Compound; Symmetry; System; Method; Remark; Result; experiment
W2B; I4/m; -; PBEsol; -; calculated band gap 0.00 eV; W2B (I4/mcm): band gap = 0 eV (a metal, no gap)
YNi4In6; I-42m; -; r²SCAN; -; volume 19.0 Å³/atom; -
LaNiIn4; #63; -; r2SCAN+rVV10; -; net moment 0.00 μB/atom; -
P2-NaCoO2; P63/mmc; -; r2SCANh; -; energy of formation -1.62 eV/atom; -
Ga3SiCN3; #6; -; r²SCAN; -; energy of formation -0.58 eV/atom; -
Y6FeBi2; #189; -; r²SCAN; -; energy of formation -0.51 eV/atom; -
ordered Ge0.5Si0.5O2; #82; -; HSE06; -; "lattice thermal conductivity along a at 300 K by the Boltzmann equation in HSE06 11.74 W/(m K); lattice thermal conductivity along b at 300 K by the Boltzmann equation in HSE06 11.74 W/(m K); lattice thermal conductivity along c at 300 K by the Boltzmann equation in HSE06 8.42 W/(m K); free path beyond which half of the heat is carried at 300 K by the Boltzmann equation in HSE06 16.9 nm; mean lattice thermal conductivity with one isotope of each element at 300 K by the Boltzmann equation in HSE06 10.71 W/(m K); share of the heat-carrying phonons' scattering that is by four-phonon collisions at 300 K by the Boltzmann equation in HSE06 41.0 %"; -
Ga3AlP4; I-42m; -; r²SCAN; -; electronic permittivity 8.79; -
RbSc(SeO3)2; #186; -; r2SCAN, harmonic; -; "lowest optical phonon at Γ (negative if imaginary) by r2SCAN 40 cm⁻¹; highest phonon at Γ without the LO shift by r2SCAN 920 cm⁻¹; lowest phonon among the waves that double the cell (negative if imaginary) by r2SCAN 25 cm⁻¹; most imaginary phonon (negative, or 0 if there is none) by r2SCAN 0 cm⁻¹; top of the phonon spectrum by r2SCAN 920 cm⁻¹; mean phonon frequency by r2SCAN 332 cm⁻¹"; -
chalcopyrite ZnSiAs2; I-42d; -; r2SCAN+rVV10; -; "hydrostatic piezoelectric coefficient 0.0 pC/N; largest piezoelectric shear coefficient 2.1 pC/N; largest coupling of a shear thickness vibration 0.1 %"; -
ordered Mg0.2Hg0.8Se; #82; (100)-oriented surface; r2SCAN+rVV10; -; surface energy 0.29 J/m2; -
ZnMnCl4; P21/c; -; r2SCAN+U+rVV10; -; energy of formation -1.47 eV/atom; -
CaGa10O16; R3m; temperature: 300, grain: 20, mass of: Ca, mass: 24.3; Boltzmann equation in r2SCAN, with Ca's mass set to 24.3; -; "share of the lattice thermal conductivity that is tunnelling between modes at 300 K by the Boltzmann equation in r2SCAN, with one element's mass changed 16.89 %; share of the heat-carrying phonons' scattering that is by four-phonon collisions at 300 K by the Boltzmann equation in r2SCAN, with one element's mass changed 6.6 %; free path beyond which half of the heat is carried at 300 K by the Boltzmann equation in r2SCAN, with one element's mass changed 37.2 nm; lattice thermal conductivity along a at 300 K by the Boltzmann equation in r2SCAN, with one element's mass changed 4.16 W/(m K); lattice thermal conductivity along b at 300 K by the Boltzmann equation in r2SCAN, with one element's mass changed 4.16 W/(m K); lattice thermal conductivity along c at 300 K by the Boltzmann equation in r2SCAN, with one element's mass changed 5.87 W/(m K)"; -
gallium monoxide (GaO); #44; -; HSE06; -; calculated band gap 2.93 eV; -
NdHfSbO6; #149; -; r²SCAN; -; "lattice thermal conductivity along a at 300 K by the Boltzmann equation in r2SCAN 7.69 W/(m K); lattice thermal conductivity along b at 300 K by the Boltzmann equation in r2SCAN 7.69 W/(m K); lattice thermal conductivity along c at 300 K by the Boltzmann equation in r2SCAN 5.54 W/(m K); free path beyond which half of the heat is carried at 300 K by the Boltzmann equation in r2SCAN 38.0 nm; mean lattice thermal conductivity with one isotope of each element at 300 K by the Boltzmann equation in r2SCAN 7.03 W/(m K); share of the heat-carrying phonons' scattering that is by four-phonon collisions at 300 K by the Boltzmann equation in r2SCAN 4.0 %"; -
indium monotelluride (InTe); #140; -; HSE06+D3; -; net moment 0.00 μB/atom; -
Ca2HgZnS4; #121; (102)-oriented surface; r2SCAN+rVV10; -; surface energy 0.52 J/m2; -
NaInTe2; #122; -; DD-RSH-CAM with spin-orbit coupling; -; calculated excess of the least direct gap over the band gap by DD-RSH-CAM 0.00 eV; -
V5Cr; #65; (010)-oriented surface; r2SCAN+rVV10; -; surface energy 2.97 J/m2; -
CsNbN2; #227; -; r²SCAN; -; calculated least direct gap 2.00 eV; -
BaPdSn3; #107; -; r²SCAN; -; bulk modulus 61 GPa; -
Cu3AsS4; I-42m; temperature: 300, mass of: As, mass: 10.8; Boltzmann equation in r2SCAN+rVV10, with As's mass set to 10.8; -; "mean width of the phonons, as a share of their frequency, at 300 K by the Boltzmann equation in r2SCAN, with one element's mass changed 3.35 %; share of the lattice thermal conductivity that is tunnelling between modes at 300 K by the Boltzmann equation in r2SCAN, with one element's mass changed 3.19 %; share of the heat-carrying phonons' scattering that is by four-phonon collisions at 300 K by the Boltzmann equation in r2SCAN, with one element's mass changed 15.5 %; free path beyond which half of the heat is carried at 300 K by the Boltzmann equation in r2SCAN, with one element's mass changed 164.1 nm"; -
AuSb; #194; -; r2SCAN+rVV10; -; energy of formation 0.03 eV/atom; -
RbGe3As3; #62; -; AMSET without the carriers' screening of phonons (r2SCAN's bands fitted to HSE06's, with spin-orbit coupling); -; "share of polar phonons in the pure crystal's scattering of holes at 600 K 79 %; ratio of the best axis's peak power factor with holes at 600 K by AMSET to the worst axis's at that doping 9.5; peak power factor with holes at 600 K by AMSET along the best axis 16.5 μW/(cm K²); conductivity with 10¹⁹ holes per cm³ at 600 K by AMSET 7 S/cm; mobility with 10¹⁹ holes per cm³ at 600 K by AMSET 4 cm²/(V s)"; -
InAlTe3; #9; -; r²SCAN; -; mean electron mass 0.30 m_e; -
Sc3AuN; #74; -; r²SCAN; "without scattering by electrons; metallic, and in good metals electrons carry most of the heat; the lattice part leaves out scattering by electrons, so may be too high"; "lattice thermal conductivity along a at 300 K by the Boltzmann equation in r2SCAN 5.22 W/(m K); lattice thermal conductivity along b at 300 K by the Boltzmann equation in r2SCAN 4.78 W/(m K); lattice thermal conductivity along c at 300 K by the Boltzmann equation in r2SCAN 5.25 W/(m K); mean lattice thermal conductivity with one isotope of each element at 300 K by the Boltzmann equation in r2SCAN 5.09 W/(m K); lattice thermal conductivity in its best direction at 300 K by the Boltzmann equation in r2SCAN 5.25 W/(m K)"; -
Ta5Al3C; P63/mcm; -; r²SCAN; -; volume 15.4 Å³/atom; -
ordered SnSe0.5S0.5; #14; -; HSE06; -; calculated band gap 1.14 eV; -
MgFeO4; #63; -; r²SCAN; -; volume 11.9 Å³/atom; -
BaInGeF; #129; (100)-oriented surface; r²SCAN; -; surface energy 0.60 J/m2; -
Li6UPd12; #148; -; r²SCAN; -; bulk modulus 105 GPa; -
Rb3CuSe2; R-3c; -; HSE06; -; calculated least direct gap 2.85 eV; -